bonaccordite (Ni2FeO2(BO3)): theory against experiment

Curie-Weiss temperature
- calculated, r²SCAN+U: -152 K
- experiment: -832 K

Volume
- calculated, r²SCAN+U: 9.43 Å³/atom
- calculated, DFT (r2SCAN): 9.32 Å³/atom
- experiment: 9.38 Å³/atom (diffraction)

Density
- calculated, r²SCAN+U: 5.16 g/cm³
- calculated, DFT (r2SCAN): 5.23 g/cm³
- experiment: 5.19 g/cm³ (bonaccordite, calculated from X-ray cell)